Calculated properties

CoCu2Al3 in P3m1, (11-20) surface, 8.2 Å film / r2SCAN / work function Φ 4.23 eV
CoWGe in P6̄2m, (101̄0) facet, thickness t = 15.6 Å / HSE06 / net spin moment 0.57 μB/atom
Al₄PtCo₂Ru in R3̄m, (112̄0) facet, thickness t = 6.2 Å / HSE06 / DOS within ~0.2 eV of EF 0.378 states/eV per atom
Al₂Ag₂Co in R3m, (112̄0) facet, thickness t = 8.4 Å / HSE06 / DOS within ~0.2 eV of EF 0.300 states/eV per atom / spin polarization P close to the Fermi level 7.34 % / maximum spin magnetic moment on a single atom 1.985 Bohr magnetons
V7Al in R-3m, Ga substituting for Al, 1 in 4 / vdW-DF3-opt1 (remark: doubtful: it includes the strain energy of another functional's geometry) / substitutional energy -0.15 eV
Mo₂W₃Ge₂Si₈ in C2/m, point defect Zn_Ge, 1 of 6 replaced / r2SCAN+SOC / DOS within ~0.4 eV of EF 0.200 states/eV per atom
Al₂GaIn₂N₅ in I4̄m2, point defect Ga_Al×, relative to the pure elements, supercell of 50 atoms / MACE-MPA-0 (machine-learned potential) / formation energy 1.81 eV
TaNaN₂ in I4̄2d / GW (G₀W₀@r2SCAN) / calculated band-gap energy 3.82 eV
WMoS2Se2 in Pmn21, Ta substituting for W, 1 in 4 / optB88-vdW / calculated maximum bandgap in the neighbourhood of the Fermi energy 0.438 eV / calculated HOMO-LUMO energy gap ΔEHL 0.000 eV; vs experiment: WMoS2Se2 (alloy, P63/mmc): optical gap = 1.74 eV (nanostructure, UV-Vis absorbance)
4H(b)-TaSe₂, point defect N_Se (site 1 of 2), 1 of 24 replaced / r2SCAN / DOS within ~0.4 eV of EF 0.534 states/eV per atom
MgIn4Ga4 in I4/mmm, (001) surface, 7.1 Å film / PBEsol (remark: doubtful) / specific surface energy 0.44 J m⁻²
Hg₅S₂Te₃ in I4̄m2, point defect I_S, 1 of 10 replaced / N12 (remark: doubtful: it includes the strain energy of another functional's geometry) / substitutional energy -0.38 eV
Al₃CoNb₂, (101̄0) slab, thickness ≈ 13 Å, indices referred to the ordered cell / PBEsol / work function Φ 4.02 eV
MgZrN2 in I41/amd, (101) surface, 8.0 Å film / r2SCAN / average nearest-neighbor distance 2.108 angstrom / height difference between the highest and lowest nuclei in the film 6.755 angstrom / smallest interatomic separation 2.053 angstrom
Ge₆SnSe₈, point defect Sn_Se× (next to 2 Ge and 1 Sn) in a sheet, calculated in a cell of 30 atoms / PBEsol / E_vac − E_CBM 4.52 eV
La2CoSiGe in Cm / PET-OMat-S (machine-learned potential) / Voigt–Reuss–Hill shear modulus 29.59 GPa / aggregate Young's modulus Y (VRH) 78.15 GPa / maximum phonon frequency at Γ (simulation cell) 317.3 cm⁻¹ / mixing energy relative to La₂CoGe₂ and La₂CoSi₂ in the C2/m structure 2.402 meV atom⁻¹ / Poisson's ratio νH in the Hill approximation 0.321 / longitudinal wave velocity of the polycrystalline aggregate 4.194 km/s